Calculated properties

compound; symmetry; case; functional; remark; result; experiment
Fe-Mn compound FeMn; Pm-3m; -; MACE-MPA-0 (machine-learned potential); -; mean atomic volume 11 Å³/atom; -
CrCl3 (chromium trichloride); -; nanosheet, strained +3% along both in-plane axes; DFT (PBEsol); -; "maximum spin magnetic moment on a single atom 2.661 Bohr magnetons; E(ε) − E(0) 9.989 meV/atom; average in-plane stress (tensile positive) 1.340 N/m"; -
CoTe (cobalt(II) telluride); P6_3/mmc; (0001) in-plane biaxial strain of -1.5%; MACE-MPA-0 (machine-learned potential); -; "E(ε) − E(0) 5.592 meV/atom; average in-plane stress (tensile positive) -3.443 GPa"; -
barium indium arsenide BaInAs; P3m1; -; DFT (PBE); -; bulk modulus K 34 GPa; -
copper titanium sulfide CuTiS2; P-3m1; -; DFT (PBEsol); -; "density of states within about 0.2 eV of the Fermi energy 0.638 states/eV per atom; average v_F 3.264 10⁵ m/s"; -
Al2B4N5Sb; Amm2; -; r2SCAN+rVV10; -; density of states within about 0.4 eV of the Fermi energy 0.141 states/eV per atom; -
Ge5Si7; P3m1; -; optB88-vdW; -; computed E_g (direct) 0.680 eV; -
ZrPtS2Se2; -; nanosheet, strained +0.75% along both in-plane axes; DFT (LDA); -; "E(ε) − E(0) 1.135 meV/atom; average in-plane stress (tensile positive) 0.656 N/m"; -
magnesium zinc oxide MgZn2O3; P-3m1; under 3 GPa; DFT (r2SCAN); -; computed VBM–CBM gap 2.5 eV; MgZn2O3 (alloy, P63mc): band gap = 3.99 eV (film, optical transmission)
magnesium gallium aluminum selenide MgGaAlSe4; I-4; -; DFT (r2SCAN); -; "cell parameter a 5.770 Å; unit-cell edge length c 10.78 Å; calculated density 4.045 g/cm³; mean distance to the closest neighbouring atom 2.429 Å; shortest Ga nearest-neighbour distance 2.418 Å; largest Ga–ligand distance in the first coordination shell 2.418 Å"; -
ReSTe; P-6m2; under 8 GPa; PBE+D3(BJ); -; mean atomic volume 18 Å³/atom; ReSTe (F-43m) at ambient pressure: volume = 21.11 Å³/atom (296 K, diffraction)
3C-silicon carbide; -; -0.5% [001] uniaxial strain; SCAN; -; mean atomic volume 10 Å³/atom; unstrained SiC (F-43m): volume = 10.35 Å³/atom (diffraction)
AgInPBr; P2/m; -; DFT (LDA); doubtful: it includes the strain energy of another functional's geometry; enthalpy of formation -0.3 eV atom⁻¹; -
Os (osmium); P6_3/mmc; -; optB86b-vdW; -; bulk modulus K 421 GPa; bulk modulus = 395 GPa (hexagonal, helium pressure medium, high-pressure X-ray diffraction)
Ir-Co-Ni-Al compound IrCoNiAl; F-43m; -; WC; -; enthalpy of formation -0.3 eV atom⁻¹; -
SrAg2ZrSe4; Cmm2; -; DFT (PBE); -; enthalpy of formation -1.0 eV atom⁻¹; -
strontium zirconium tin oxide Sr2ZrSnO6; P4/mmm; -; PBE0@PBE; -; computed VBM–CBM gap 4.7 eV; -
LiInAsCl; R3m; -; DFT (PBEsol); doubtful; direction-averaged hole mass m_h (harmonic mean) 0.170 m0; -
tin platinum selenide SnPtSe4; P2/m; under 6 GPa; PBE+D3(BJ); -; density of states within about 0.2 eV of the Fermi energy 0.176 states/eV per atom; -
NiAs-type scandium monotelluride; -; biaxially strained by +3% in the (0001) plane, cell otherwise fixed; PET-OMat-S (machine-learned potential); -; "E(ε) − E(0) 17.24 meV/atom; average in-plane stress (tensile positive) 3.309 GPa"; -
β-lithium antimonide; -; -; DFT (PBEsol); -; "Hill shear modulus 27.95 GPa; VRH Young's modulus 65.84 GPa; C11 49.08 GPa; C12 26.57 GPa; C44 50.51 GPa"; -
A15 V3Ge; Pm-3n; at the lattice parameters of V3Si; MS2; -; magnetic moment per atom 0.1 μB per atom; -
ordered Hf0.75Ti0.25Se2; Pmm2; -; DFT (PBE); -; bulk modulus K 13 GPa; -
K2TeBr3I3; R3m; -; DFT (PBEsol); doubtful; conduction-band effective mass 0.30 m0; -
MgCrPBr; Pmm2; +4.5% shear strain between [010] and [001]; DFT (LDA); -; "density of states within about 0.2 eV of the Fermi energy 0.374 states/eV per atom; average v_F 3.018 10⁵ m/s; spin polarization near the Fermi level 99.73 %; maximum spin magnetic moment on a single atom 3.593 Bohr magnetons; E(ε) − E(0) 2.055 meV/atom; τ_shear 0.630 GPa"; -
manganese aluminum phosphide Mn3Al9P; P6_3/mmc; -; DFT (PBE); -; enthalpy of formation -0.3 eV atom⁻¹; -
Nb-Mo compound NbMo2; I4/mmm; -; SevenNet-0 (machine-learned potential); -; enthalpy of formation -0.2 eV atom⁻¹; -
strontium bismuth niobium oxide Sr2BiNbO6; P4/mmm; -; TPSS; -; density of states within about 0.2 eV of the Fermi energy 0.129 states/eV per atom; -
GaB3N2P2; P3m1; -; GFN1-xTB (tight binding); -; "Hill shear modulus 91.67 GPa; VRH Young's modulus 232.8 GPa; C11 279.6 GPa; C12 136.2 GPa; C13 74.78 GPa; C33 389.6 GPa"; -
WTe2 (tungsten telluride); -; nanosheet, strained -1% along both in-plane axes; DFT (r2SCAN); -; "E(ε) − E(0) 2.703 meV/atom; average in-plane stress (tensile positive) -1.177 N/m"; -
ZrGe2SiO8; Imm2; -; SevenNet-l3i5+D3(BJ) (machine-learned potential); -; relative energy E_rel (reference: Cmm2 ordering) -0.788 meV/atom; -
In3GaTe2Se2; -; sheet, -2% uniaxial strain in its plane, at right angles to a shortest lattice vector; PBE+D3; -; conduction-band effective mass 0.21 m0; -